DFT results

| Crystal | Space group | Case | Functional | Remark | Highest-frequency Γ mode without LO–TO splitting [1/cm] | lab value |
|---|---|---|---|---|---|---|
| L12 Pt$_3$Sn | - | - | PBEsol | without LO-TO splitting | 176 | - |
| rock-salt TiC | Fm-3m | +1.5% biaxial strain in the (001) plane | PET-OMat-S (machine-learned potential) | without LO-TO splitting | 478 | - |
| Sb2TaNbS8 | - | sheet, -0.5% biaxial strain in its plane | PET-OMAD-S (machine-learned potential) | without LO-TO splitting | 341 | - |
| Li$_2$AgBi | Cmcm | - | MACE-MPA-0 (machine-learned potential) | without LO-TO splitting | 343 | - |
| C15 TaV$_2$ | - | +2.4% (001) biaxial strain | PET-OMAD-S (machine-learned potential) | without LO-TO splitting | 370 | - |
| ordered AlAs$_{0.5}$Sb$_{0.5}$ | P$\bar{4}$m2 | - | MACE-MPA-0 (machine-learned potential) | without LO-TO splitting | 310 | - |
| h-BN | P63/mmc | -0.8% uniaxial strain along [1-100] | rev-vdW-DF2 | without LO-TO splitting | 1369 | unstrained BN (hexagonal, AA' stacking, P63/mmc): highest zone-centre phonon = 1366 cm⁻¹ (Raman spectroscopy) |
| ordered Cd$_{0.5}$Zn$_{0.5}$O | P3m1 | +2.4% (0001) biaxial strain, out-of-plane dimension fixed | PBEsol | without LO-TO splitting | 499 | - |
| YScN$_2$ | P4/mmm | - | LDA | without LO-TO splitting | 537 | - |
| ReO3-type tungsten(VI) oxide | - | - | SevenNet-l3i5 (machine-learned potential) | without LO-TO splitting | 587 | - |
| BP (boron phosphide) | P$\bar{6}$m2 | -1% (0001) biaxial strain | LDA | without LO-TO splitting | 1030 | unstrained BP (zinc blende, F-43m): highest zone-centre phonon = 794 cm⁻¹ (300 K, Raman scattering) |
| RuCr$_2$MoN$_4$ | Pmm2 | - | SevenNet-0 (machine-learned potential) | without LO-TO splitting | 561 | - |